A neutral O interstitial in Ga2NAs (space group R3m) (28-atom cell) was studied in DFT-PBE (remark: doubtful: the average over energy may be far from the value at the Fermi level itself, and can even change the other way), where its density of states within about 0.4 eV of the Fermi level equals 0.075 states/eV per atom. Within SevenNet-l3i5 (machine-learned potential), Ti substituting for Nb in HfNbCN (space group R3m) (1 in 7) is found to have a substitution energy of -1.2 eV. L12 Pt₃Al was studied in MEAM (force field), where its volume equals 14 Å³/atom. Nitrogen replacing oxygen (NO) (next to 5 Mg and 1 Zn) in ordered Mg₀.₇₅Zn₀.₂₅O (space group C2/m, monoclinic) (doped with 12.5% nitrogen) was studied in RPBE, where its net spin moment of the cell equals 1 μB and its largest spin moment on one atom equals 0.215 μB. Within PBE+D3(BJ), CaFCl (space group P3m1) is found to have a lattice constant a of 3.938 Å, a lattice constant c of 13.49 Å, a density of 2.599 g/cm³, a mean distance to the nearest neighbour of 2.503 Å and a mean spacing of the layers of 13.49 Å. Within DFT-PBEsol, a neutral vacant titanium site (VTi) (site 1 of 2) in PbTi₃O₈ (space group Cmmm, orthorhombic) (24-atom host supercell, chemical potentials taken from the elemental phases) is found to have a formation energy of 15.1 eV. L12 AgAu₃ was studied in MACE-MPA-0 (machine-learned potential), where its transverse speed of sound in a polycrystal equals 1.207 km/s and its elastic Debye temperature equals 155.3 K. SrMgSeTe (space group R3m, rhombohedral) was studied in GLLB-SC, where its computed band gap equals 3.6 eV. Within DFT-PBEsol, HfWC(112̄0) (space group P3m1, trigonal) (7.7 Å thin film) is found to have a density of states within about 0.2 eV of the Fermi level of 0.699 states/eV per atom. Within DFT-PBEsol, the (11-20) surface of NiTeSe (space group P3m1) (9.3 Å film) is found to have a work function of 4.8 eV. hcp Rh(101̄1) (space group P6₃/mmc, hexagonal) (10.4 Å thin film) was studied in DFT (LDA), where its density of states within about 0.2 eV of the Fermi level equals 1.810 states/eV per atom. Within PET-OMAD-S (machine-learned potential), ordered Ga₀.₅Al₀.₅P(112̄0) (space group R3m, rhombohedral) (5.8 Å thin film) is found to have a surface energy of 1.0 J/m2. A neutral vacant tellurium site (VTe) (next to 3 Ge and 3 Sc) in Sc₂Ge₂Te₅ (space group P3̄m1, trigonal) (36-site supercell) was studied in rev-vdW-DF2, where its mean outward shift of the defect site's first shell of neighbours equals -0.198 Å and its largest shift of a host atom equals 0.576 Å. In₃SbS₄ (space group I4̄3m, cubic) was studied in DFT-PBE (remark: doubtful), where its mean electron effective mass equals 0.36 m_e. Within DFT-PBE, Nb₆AsP₅ (space group C2, monoclinic) is found to have a formation energy of -1.0 eV/atom. Within DFT-PBE, carbon replacing nitrogen (CN) (site 2 of 6) in GaAl₅N₆ (space group Cm, monoclinic) (1-in-18 replacement) is found to have a computed widest gap near the Fermi level of 2.831 eV. Within PET-MAD-S 1.6+D3(BJ) (machine-learned potential), a neutral tellurium self-interstitial (Teᵢ) in WSeTe (space group P6₃mc, hexagonal) (24-atom host supercell, chemical potentials taken from the elemental phases) (remark: doubtful: the cell, or its vacuum, may be too small for this result) is found to have a formation energy of 3.8 eV. Within SevenNet-0 (machine-learned potential), Al8P7Sb (space group Cm) is found to have a formation energy of -0.6 eV/atom. Within HSE06@PBE, CaPb₃I₈ (space group P3̄m1, trigonal) is found to have a computed band gap of 3.3 eV. A neutral vacant selenium site (VSe) in HfSiSe (space group P4/nmm, tetragonal) (24-site supercell) was studied in DFT-r2SCAN, where its computed gap between filled and empty levels equals 0.000 eV. Within MACE-MPA-0 (machine-learned potential), Hf₃SnSi₂Ge₂O₁₆ (space group Pmm2, orthorhombic) is found to have a shear modulus (Hill average) of 112.3 GPa, a Young's modulus (Hill average) of 286.5 GPa, a highest zone-centre vibration of the computed cell of 808.7 cm⁻¹, an energy of mixing from Sn2SiGeO8 and Hf2SiGeO8 in the Immm structure of 1.194 meV/atom, a Poisson's ratio (Hill average) of 0.276 and a longitudinal speed of sound in a polycrystal of 7.092 km/s. A sheet of PAsO4 (space group Pnma) (3 layers) was studied in PBE+D3(BJ), where its mean distance to the nearest neighbour equals 1.594 Å, its height between the outermost atoms equals 13.45 Å and its mean spacing of the layers equals 4.170 Å. Within DFT-r2SCAN, HfZrC (space group Pmn2₁, orthorhombic) is found to have a density of states within about 0.4 eV of the Fermi level of 0.572 states/eV per atom. Substitutional sulfur (SSe) in Se (space group Pm3̄m, cubic) (1-in-64 replacement) was studied in RPBE, where its density of states within about 0.4 eV of the Fermi level equals 0.513 states/eV per atom. PtSn₄ (space group Ccce, orthorhombic) was studied in DFT-r2SCAN, where its volume equals 24 Å³/atom. Experiment gives PtSn4 (Ccce) a volume of 23.39 Å³/atom (diffraction). Within DFT-PBE, orthorhombic ZnGeN₂(100) (8.3 Å thin film) is found to have a surface energy of 1.5 J/m2. ordered Hf₀.₅Ti₀.₅O₂ (space group Pmc2₁, orthorhombic) was studied in DFT-PBEsol, where its computed band gap equals 2.8 eV. Measurements on Hf0.5Ti0.5O2 (orthorhombic, Pbcn) find an optical gap of 3.42 eV (film, as deposited, indirect allowed transition, XPS Hf:Ti 0.48:0.52, optical absorption). An ultrathin sheet of ordered InSe₀.₅S₀.₅ (space group P3m1, trigonal) (3-layer stack) was studied in PBE+D3(BJ), where its computed smallest direct gap equals 0.982 eV. Within DFT-PBE, ZnSnO₃(100) (space group C2/m, monoclinic) (6.3 Å thin film) is found to have a computed smallest direct gap of 0.606 eV. As measured, bulk ZnSnO3 (R-3) has a band gap of 3.7 eV (powder, optical absorption). Within DFT-PBEsol, ordered In₀.₄Ga₀.₂Al₀.₄As (space group R3m, rhombohedral) (remark: without LO-TO splitting) is found to have a highest zone-center phonon frequency of 369 cm-1. Within PW91, SnSe₂(110) (space group I4̄2d, tetragonal) (8.2 Å thin film) (remark: doubtful: it includes the strain energy of another functional's geometry) is found to have a surface energy of 0.5 J/m2. A neutral zirconium-on-nickel antisite (ZrNi) in D019 ZrNi₃ (space group P6₃/mmc, hexagonal) (24-site supercell) was studied in DFT-r2SCAN, where its density of states within about 0.4 eV of the Fermi level equals 0.504 states/eV per atom.